First-principles data

Calculations on CuZrHfP (space group P2₁/m) with MACE-MPA-0 (machine-learned potential) yield a volume of 16.7 Å³ per atom.
Calculations on GaSb with RPBE+D4 yield a volume of 28.0 Å³ per atom.
Calculations on Al₂MgS₂Se₂ (space group I4₁md) ((001) biaxial strain, ε = +1.2%) with PET-OMAD-S (machine-learned potential) yield a volume of 20.4 Å³ per atom.
With PET-OMAD-S (machine-learned potential), we obtain for In₂PdLi (space group Fm-3m) a volume of 17.3 Å³ per atom.
With DFT (PBEsol), we obtain for HfNb₂N₃ (space group Immm) (at 3 GPa) a volume of 10.7 Å³ per atom.
Calculations on NbSb₂O₆ (space group Pbca) with SevenNet-l3i5 (machine-learned potential) yield a volume of 14.4 Å³ per atom.
With r2SCAN meta-GGA, we obtain for Cu₆Pt (space group R-3m) (at 10 GPa) a volume of 11.7 Å³ per atom.
With GFN1-xTB (tight binding), we obtain for W3MoSe8 (space group Pmm2) (+4.5% biaxial strain in the (010) plane) a volume of 20.5 Å³ per atom.
Calculations on Pb₂Sn₄Se₃Te₃ (space group P2/m) (at 4 GPa) with DFT (PBEsol) yield a volume of 27.6 Å³ per atom.
Calculations on GaCd₃N (space group Pm-3m) with PET-OMat-S (machine-learned potential) yield a volume of 20.2 Å³ per atom.
Calculations on Sc3BSn (space group Pm-3m) with MS2 yield a volume of 20.2 Å³ per atom. In experiments on Sc3BSn (Pm-3m), the volume is 19.10 Å³/atom (diffraction).
Calculations on demicheleite-(I) (BiSI) (under uniaxial strain of -3% in the [100] direction) with PET-OMAD-S+D3(BJ) (machine-learned potential) yield a volume of 26.8 Å³ per atom. Measurements on unstrained BiSI (Pnma) find a volume of 29.62 Å³/atom (diffraction).
With EAM (force field), we obtain for AlCu₇Ag₈ (space group P3m1) a volume of 15.1 Å³ per atom.
With r2SCAN meta-GGA, we obtain for GaInTeSe (space group Ima2) a volume of 28.6 Å³ per atom.
With GFN1-xTB (tight binding), we obtain for AlGa₃N₄ (space group P-43m) ((110) biaxial strain, ε = +1%) a volume of 12.9 Å³ per atom.
Calculations on Pb7S6Se (space group C2/m) (+2% uniaxial strain along [001]) with DFT (PBEsol) yield a volume of 26.2 Å³ per atom.
With PET-MAD-S 1.6 (machine-learned potential), we obtain for PbGe₇ (space group Pmm2) a volume of 25.3 Å³ per atom.
With PET-OMAD-S (machine-learned potential), we obtain for NbTiHf₂N₄ (space group R3m) ((0001) biaxial strain, ε = -2%) a volume of 10.4 Å³ per atom.
Calculations on BaCaV2O6 (space group P4/mmm) (no spin) with DFT (PBE) yield a volume of 11.7 Å³ per atom.
Calculations on GeBiSbS₄ (space group I-4m2) with DFT (PBE) yield a volume of 24.5 Å³ per atom.
Calculations on InGaO3 (space group R-3) (+0.5% uniaxial strain along [1-100]) with DFT (PBEsol) yield a volume of 11.2 Å³ per atom. In the lab, unstrained InGaO3 (P63/mmc) shows a volume of 11.42 Å³/atom (diffraction).
Calculations on Al₂In₂ScN₅ (space group R3m) with DFT (PBE) yield a volume of 13.6 Å³ per atom.
With DFT (PBE), we obtain for Nb (space group Im-3m) a volume of 18.2 Å³ per atom. When Nb (Im-3m) is measured, the volume is 18.07 Å³/atom (diffraction).
With PW91, we obtain for Si₅Sn (space group R32) a volume of 18.1 Å³ per atom.